Computed values

| Crystal | Space group | Case | experiment | Theory | Result |
|---|---|---|---|---|---|
| Cs$_2$LiGaI$_6$ | P4/mmm | - | - | WC | electronic DOS in a window of about ±0.2 eV centered on the Fermi energy 0.304 states/eV per atom |
| MoCo$_2$Al | Fm$\bar{3}$m | ε_[001] = -3%, uniaxial | - | LDA | electronic DOS in a window of about ±0.2 eV centered on the Fermi energy 1.166 states/eV per atom; mean Fermi velocity ⟨v$_F$⟩ 2.065 10⁵ m/s; spin polarisation in the vicinity of the Fermi level -31.74 %; maximum local spin moment 0.692 μ_B; strain energy per atom 0.691 meV atom⁻¹; uniaxial normal stress (compression negative) -1.471 GPa |
| α-Ti | P6$_3$/mmc | - | shear modulus = 43 GPa (α hcp), Young's modulus = 103 GPa (298 K, wire), C11 = 160 GPa (experimental value quoted from Landolt-Börnstein), C12 = 92 GPa (α, hexagonal close-packed, single crystal, 298 K, adiabatic), C13 = 69 GPa (hcp, single crystal, 298 K) | r²SCAN | electronic DOS in a window of about ±0.2 eV centered on the Fermi energy 0.906 states/eV per atom; Voigt–Reuss–Hill shear modulus 52.05 GPa; aggregate Young's modulus Y (VRH) 136.1 GPa; second-order elastic constant C$_{11}$ 187.2 GPa; second-order elastic constant C$_{12}$ 89.78 GPa; second-order elastic constant C$_{13}$ 77.02 GPa |
| Zr$_2$TiTaSi$_4$ | Pmm2 | - | - | r2SCAN+rVV10 | electronic DOS in a window of about ±0.2 eV centered on the Fermi energy 0.413 states/eV per atom |